Task: estimate the DFT-r2SCAN result for Tl4NpO5 in I4/m, no. 87.
Answer: mean atomic volume 19.4 Å^3/atom

Q: What does r2SCAN+U+rVV10 give for NiAu2F8 in C2?
A: The mean atomic volume is 13.8 Å^3/atom.
As measured, NiAu2F8 (P21/c) has a volume of 13.89 Å³/atom (diffraction).

Q: What does DFT-r2SCAN give for Hf3Sn in I4/mmm?
A: The mean atomic volume is 21.8 Å^3/atom.

Task: estimate the DFT-r2SCAN result for Ca2Pt2Al in Immm, no. 71.
Answer: mean atomic volume 21.2 Å^3/atom

Task: estimate the DFT-r2SCAN result for Ca2Rh2Zn3 in C2/m, no. 12.
Answer: mean atomic volume 19.1 Å^3/atom

Q: What does DFT-r2SCAN give for Y7PtS5 in Cmcm, no. 63?
A: The mean atomic volume is 22.5 Å^3/atom.

Q: What does DFT-r2SCAN give for Mg2WRh3 in P4/mmm, no. 123?
A: The mean atomic volume is 14.7 Å^3/atom.

Task: estimate the DFT-r2SCAN result for Sr3Zn7Al2 in R-3m, no. 166.
Answer: mean atomic volume 20.5 Å^3/atom

Task: estimate the DFT-r2SCAN result for MgRh3Al2 in P-3m1, no. 164.
Answer: mean atomic volume 13.6 Å^3/atom

Q: What does DFT-r2SCAN give for FeRh4Al3 in P4/mmm, no. 123?
A: The mean atomic volume is 13.2 Å^3/atom.

Q: What does r2SCAN+rVV10 give for C6H16GeI2P2 in P-1?
A: The mean atomic volume is 12.2 Å^3/atom.
Experiment gives C6H16GeI2P2 (P-1) a volume of 12.36 Å³/atom (120 K, diffraction).

Task: estimate the DFT-r2SCAN result for Ni4CuAl3 in P4/mmm, no. 123.
Answer: mean atomic volume 11.5 Å^3/atom

Q: What does DFT-r2SCAN give for WCrB2 in Amm2, no. 38?
A: The mean atomic volume is 9.5 Å^3/atom.

Task: estimate the DFT-r2SCAN result for niobium(IV) diphosphate (NbP2O7) in Pca21, no. 29.
Answer: mean atomic volume 14.5 Å^3/atom
In the lab, NbP2O7 (Pa-3) shows a volume of 13.20 Å³/atom (diffraction).

Q: What does r2SCAN+rVV10 give for Rb2NaInCl6 in Fm-3m, no. 225?
A: The mean atomic volume is 27.6 Å^3/atom.

Task: estimate the DFT-r2SCAN result for V13Mo3 in Amm2, no. 38.
Answer: mean atomic volume 13.8 Å^3/atom

Task: estimate the DFT-r2SCAN result for Ag4PoSe in Amm2, no. 38.
Answer: mean atomic volume 23.4 Å^3/atom

Q: What does r2SCAN+rVV10 give for C8H10CuN8O6 in P-1, no. 2?
A: The mean atomic volume is 9.7 Å^3/atom.
Measurements on it find a volume of 10.11 Å³/atom (193 K, diffraction).

Q: What does r2SCAN+rVV10 give for CrNb2Se2S4 in Pm, no. 6?
A: The mean atomic volume is 20.0 Å^3/atom.

Q: What does DFT-r2SCAN give for BaSr2In2O6 in I4/mmm, no. 139?
A: The mean atomic volume is 16.5 Å^3/atom.

Q: What does DFT-r2SCAN give for K3NpF8 in I4/mmm, no. 139?
A: The mean atomic volume is 16.9 Å^3/atom.

Q: What does DFT-r2SCAN give for Li3BiO4 in P42/mnm?
A: The mean atomic volume is 10.0 Å^3/atom.

Task: estimate the r2SCAN+U result for strontium copper borate (SrCu2(BO3)2) in I-42m, no. 121.
Answer: mean atomic volume 12.3 Å^3/atom
As measured, it has a volume of 12.21 Å³/atom (100 K, diffraction).

Q: What does DFT-r2SCAN give for LaAg2PuO2Se2 in P4mm, no. 99?
A: The mean atomic volume is 19.6 Å^3/atom.

Q: What does r2SCAN+rVV10 give for NbPOCl8 in Pnma, no. 62?
A: The mean atomic volume is 25.6 Å^3/atom.

Task: estimate the DFT-r2SCAN result for NaBi2Sb3O11 in Pn-3.
Answer: mean atomic volume 12.7 Å^3/atom
Experiment gives it a volume of 12.58 Å³/atom (293 K, diffraction).

Task: estimate the DFT-r2SCAN result for YPd7Ga2 in I4/mmm, no. 139.
Answer: mean atomic volume 16.6 Å^3/atom

Task: estimate the DFT-r2SCAN result for ScZr2Ir3 in P4/mmm, no. 123.
Answer: mean atomic volume 17.5 Å^3/atom

Task: estimate the DFT-r2SCAN result for Hf2AuAl3 in Fmmm.
Answer: mean atomic volume 17.7 Å^3/atom

Task: estimate the r2SCAN+rVV10 result for CsLaTeCl2 in Cmcm, no. 63.
Answer: mean atomic volume 38.8 Å^3/atom

Q: What does DFT-r2SCAN give for Zr2ZnN in R-3m, no. 166?
A: The mean atomic volume is 16.1 Å^3/atom.

Q: What does DFT-r2SCAN give for Tl2MgSiS4 in I-42m?
A: The mean atomic volume is 24.2 Å^3/atom.